DFT results

[PBE+D3(BJ)] Ga3Te2Se [Cm], sheet, 2 layers (remark: doubtful): electron affinity = 3.59 eV
[WC] Ti2Rh [I4/mcm]: density of states within about 0.4 eV of the Fermi level = 1.497 states/eV per atom
[PBE] Ti₂Ru₃Al₃ [P4̄m2, tetragonal], Pd substitutional on Ru (next to 4 Al, 4 Ru and 4 Ti), sublattice concentration 1/12: lattice constant a = 3.821 Å, lattice constant c = 8.059 Å, mean distance from the doped site to its 12 nearest neighbours = 2.817 Å, change in volume per atom = 0.546 %
[HSE06] α-cristobalite silica, (100) face, 12.7 Å thick film: ionization potential = 8.35 eV [measured: SiO2 (amorphous): ionisation energy 9.4 eV]
[r2SCAN] Ir₂Si₃ [P3̄m1, trigonal]: density of states within about 0.4 eV of the Fermi level = 0.209 states/eV per atom
[PBEsol] ordered Cs₁.₅K₄.₅ZnSe₄ [Cm, monoclinic]: electron effective mass = 0.26 m_e
[PBEsol] ordered In₀.₅Al₀.₅Sb [P4̄m2, tetragonal]: lattice constant a = 4.481 Å, lattice constant c = 6.340 Å, density = 5.026 g/cm³, mean distance to the nearest neighbour = 2.716 Å, mean distance from Al to its 4 nearest neighbours = 2.687 Å
[HSE06@PBE] Ga2TeSe [P3m1], neutral Se vacancy (site 3 of 4), 48-atom cell: calculated widest gap near the Fermi level = 0.514 eV, calculated gap between filled and empty levels = 0.514 eV [measured: GaTe0.5Se0.5 (alloy, monoclinic, C2/m): band gap 1.8 eV (nanostructure, photoluminescence)]
[r²SCAN+rVV10] TiCoCuAl [P4mm, tetragonal]: density of states within about 0.2 eV of the Fermi level = 0.629 states/eV per atom, mean Fermi velocity = 3.111 10⁵ m/s
[rSCAN] In₂CS [P3m1, trigonal], (112̄0) face, 3.8 Å thick film: ionization potential = 5.31 eV
[r²SCAN+rVV10] WMo3S8 [Cm]: calculated smallest direct gap = 1.638 eV
[AM05] ordered InAlSe₁.₅Te₁.₅, neutral Te-on-In antisite (5-fold site) in a sheet, 20-atom supercell: calculated gap between filled and empty levels = 0.000 eV
[PBEsol+D3(BJ)] InGaP2 [Pmn21] (remark: doubtful: it includes the strain energy of another functional's geometry): formation energy = -0.21 eV/atom
[PBEsol] In₂MoO₆ [P4₂/mnm, tetragonal], (001) face, 14.4 Å thick film: electron affinity = 3.65 eV
[r2SCAN] 6R-calcium digermanide: calculated gap between filled and empty levels = 0.000 eV
[PBEsol] Fe [Fm-3m] (remark: doubtful): volume = 9.8 Å³/atom [measured: Fe (Im-3m): volume 11.64 Å³/atom (10 K, diffraction)]